First-principles data

| formula | symmetry | case | observed | method | result |
|---|---|---|---|---|---|
| TmNi2B2C | I4/mmm | - | a = 3.487, c = 10.586 Å (295 K, neutron diffraction) | vdW-DF2 | a 3.574 Å; lattice constant c 10.629 Å |
| AlTi4N3 | P63/mmc | - | volume = 11.33 Å³/atom (diffraction) | BEEF-vdW | average volume per atom 11.4 Å3/atom |
| marcasite-type FeSe2 | - | - | bulk modulus = 114.1 GPa (marcasite type (ferroselite), single crystal, 298 K, third-order Birch-Murnaghan fit, pressure derivative fixed at 4.6, X-ray diffraction under pressure) | HSE06 | incompressibility 108 GPa |
| bixbyite Lu2O3 | - | - | shear modulus = 69.31 GPa (Mn2O3 type, polycrystal, 293 K, 96% dense, resonance), Young's modulus = 178 GPa (ceramic), Poisson's ratio = 0.287 (293 K) | optB86b-vdW | modulus of elasticity in shear (isotropic) 70.0 GPa; aggregate Young's modulus 183 GPa; isotropic Poisson's ratio 0.306; elastic constant C11 236 GPa; elastic constant C12 118 GPa; elastic constant C13 118 GPa |
| Sc2Co | I4/mcm | - | - | vdW-DF2 | Sc spin moment 0.00 Bohr magnetons; Co spin moment 0.00 Bohr magnetons |
| skutterudite CeRu4P12 | - | - | - | B3LYP | average volume per atom 15.9 Å3/atom |
| paraelectric RbH2PO4 | I-42d | - | a = 7.608, c = 7.296 Å (298 K) | optB86b-vdW | a 7.550 Å; lattice constant c 7.241 Å |
| hcp Re | P63/mmc | - | longitudinal speed of sound = 5.36 km/s (298 K), transverse speed of sound = 2930 m/s (hcp), Debye temperature = 429 K (0 K) | vdW-DF3-opt2 | vL 5.44 km s⁻¹; vT 2.93 km s⁻¹; Debye temperature 397 K |
| Li2In2SiSe6 | Cc | - | - | r²SCAN | cohesive energy (Ec) 3.44 eV atom⁻¹ |
| LaIr3 | R-3m | - | a = 5.32, c = 26.34 Å (rhombohedral PuNi3 type, hexagonal setting, diffraction) | rVV10 | a 5.471 Å; lattice constant c 26.982 Å |
| zinc-blende InP | F-43m | on the r2SCAN+rVV10 structure | band gap = 1.35 eV (cubic (-43m)) | r²SCAN+rVV10 with independent particles and G0W0's gap, where absorption reaches 1 per μm | computed opt. band gap 1.49 eV |
| PbHfO3 | Pbam | - | bulk modulus = 142 GPa (orthorhombic perovskite) | AM05 | incompressibility 130 GPa |